Task: estimate the DFT-PBEsol result for the hexagonal zinc metatitanate (0001) surface (film 13.8 angstroms in thickness).
Answer: surface formation energy 0.6 J/m²

Q: What does DFT-PBEsol give for CdLiNaSiO$_{4}$ (Pmm2)?
A: The CBM effective mass is 0.28 m_0.

Task: estimate the DFT (r2SCAN) result for P$_\text{O}$ in α-PbO2-type titanium dioxide (sublattice concentration 1/16).
Answer: calculated largest energy gap near the Fermi level 1.060 eV and calculated HOMO-LUMO gap 0.157 eV
When TiO2 (Pbcn) is measured, the optical gap is 3.18 eV (nanostructure, roughly, taken as an indirect gap, at an unstated temperature, by EELS and diffuse reflectance, on a nanocrystalline powder).

Task: estimate the DFT-PBEsol result for neutral V$_\text{Al}$ (site 3 of 6) in Ti$_{2}$NbMoAl$_{12}$ intermetallic (Pmmm) (32-site supercell).
Answer: density of states N(E) averaged over approximately E$_{F}$ ± 0.4 eV 0.399 states/eV per atom